DFT results

[hybrid DFT (HSE06)] calcium zinc oxysulfide (CaZnOS) (P63mc, hexagonal): calculated minimum direct band gap = 3.97 eV [experimental value: optical gap = 4.5 eV (the peak of the host exciton's band, not its onset, at 10 K, by luminescence excitation spectroscopy, on a powder)]
[DFT (r2SCAN)] CrB-type PrNi: ΔH_f = -0.23 eV/atom [experimental value: formation enthalpy = -56.2 kJ/mol (298 K, high temperature calorimetry)]